Simulation summary

formula  space group  system  method  remark  result  measured
rock-salt GeSe  Fm-3m  -  DFT (PBEsol)  -  volume 21.4 Å³/atom  GeSe (Pnma): volume 22.91 Å³/atom (diffraction)
Mg$_{2}$ZnSi$_{2}$  P2/c, monoclinic  -  RPBE  doubtful: it includes the strain energy of another functional's geometry  formation energy 0.10 eV/atom  -
Hf$_{4}$SnGeSi$_{2}$O$_{16}$  P-4m2, tetragonal  +1.6% [001] uniaxial strain  DFT (PBEsol)  -  calculated smallest direct gap 3.531 eV  -
Al$_{5}$P$_{4}$As  I-4, tetragonal  -  DFT (PBE)  doubtful: it includes the strain energy of another functional's geometry  formation energy -0.60 eV/atom  -
LiCuS$_{2}$  Pnnm, orthorhombic  (010) in-plane biaxial strain of -4.5%  vdW-DF2  -  volume 17.7 Å³/atom  -
VSnTe$_{4}$  P2/m, monoclinic  -  r2SCAN meta-GGA  not the ground state  density of states within about 0.2 eV of the Fermi level 0.640 states/eV per atom; spin polarisation near the Fermi level 24.06 %; largest spin moment on one atom 1.702 μB  -
brookite TiO2  Pbca  -0.8% biaxial strain in the (010) plane  GFN1-xTB (tight binding)  -  energy relative to the unstrained cell 0.990 meV/atom; mean in-plane stress, positive in tension -2.059 GPa  -
MgCd$_{2}$ZnS$_{4}$  P3m1, trigonal  -  DFT (PBEsol)  -  bulk modulus 63 GPa  -
LuInGaAlO$_{6}$  Cm, monoclinic  -1.2% [010] uniaxial strain  DFT (PBE)  -  mean electron effective mass 0.29 m_e  -
GaAlN$_{2}$  P3m1, trigonal  [0001] axis strained by +2%, remaining dimensions unchanged  DFT (PBEsol)  -  energy relative to the unstrained cell 4.974 meV/atom; uniaxial stress, positive in tension 7.424 GPa  -
rock-salt TiN  Fm-3m  -  PET-OMat-S (machine-learned potential)  -  longitudinal speed of sound in a polycrystal 9.508 km/s; transverse speed of sound in a polycrystal 5.357 km/s; elastic Debye temperature 834.1 K  longitudinal speed of sound 9.4 km/s (Brillouin scattering), transverse speed of sound 5.72 km/s (Brillouin scattering), Debye temperature 636 K (rock-salt (B1))
calcite-type GaBO$_{3}$  -  (10-10) in-plane biaxial strain of +3%  r2SCAN meta-GGA  doubtful  hole mass (harmonic mean over directions) 1.585 m_e  -
ZnTlScO$_{4}$  R3m, rhombohedral  -  DFT (PBE)  -  hole mass (harmonic mean over directions) 1.384 m_e; shear modulus (Hill average) 43.02 GPa; Young's modulus (Hill average) 116.3 GPa; elastic constant C11 202.7 GPa; elastic constant C12 124.9 GPa  -
Mg$_{3}$Cd$_{2}$ZnSe$_{6}$  P1, triclinic  P1 ordering, 50% unlike pairs  DFT-LDA  doubtful: it includes the strain energy of another functional's geometry  energy relative to the Cm order with 40% unlike pairs -2.589 meV/atom  -
rhombohedral MoS$_{2}$  -  -  PBE+D3(BJ)  -  calculated band gap 0.77 eV  -
Al2NP  R3m  +1.5% biaxial strain in the (0001) plane  optB86b-vdW  -  volume 15.5 Å³/atom  -